Calculated properties

Formula & Symmetry & System & Theory & Result & experimental value \\
\hline
BiBr3 & C2/m & +1% biaxial strain in the (001) plane & r2SCAN+rVV10 & lattice constant a 7.203 Å; lattice constant b 12.47 Å; lattice constant c 6.798 Å; density 5.207 g/cm³; mean distance to the nearest neighbour 2.877 Å; shortest distance from Bi to its first shell of neighbours 2.875 Å & unstrained BiBr3 (P21/c): density = 5.604 g/cm³ (specific gravity of crystals) \\
orthorhombic Sn$_4$SiGe$_3$ & Pmm2 & - & r²SCAN & lattice constant a 4.291 Å; lattice constant b 4.300 Å; lattice constant c 12.28 Å; density 5.284 g/cm³; mean distance to the nearest neighbour 2.608 Å & - \\
WZ gallium arsenide & - & - & r²SCAN & lattice constant a 3.994 Å; lattice constant c 6.587 Å; density 5.280 g/cm³; mean distance to the nearest neighbour 2.451 Å; mean distance from As to its 4 nearest neighbours 2.454 Å & a = 3.989, c = 6.564 Å (powder); GaAs (zincblende, F-43m): density = 5.32 g/cm³ (300 K) \\
trigonal Mg$_2$ZnAs$_2$ & P3m1 & - & r²SCAN & lattice constant a 4.137 Å; lattice constant c 6.732 Å; density 4.390 g/cm³; mean distance to the nearest neighbour 2.607 Å; shortest distance from Zn to its first shell of neighbours 2.541 Å; longest distance from Zn to its first shell of neighbours 2.975 Å & - \\